Calculated properties

In the lab, unstrained KTe0.5S1.5 (P21/c) shows a highest zone-centre phonon of 371 cm⁻¹ (far-infrared spectroscopy). According to GGA-PBEsol, ordered KTe0.5S1.5 (space group Cc) (fixed Ag2TeS3 cell) (remark: without LO-TO splitting) has a top zone-centre optical mode of 376 cm⁻¹.
According to GGA-PBEsol, Pb3Ge5 (space group Amm2) (+0.75% equibiaxial strain in (010)) (remark: without LO-TO splitting) has a top zone-centre optical mode of 232 cm⁻¹.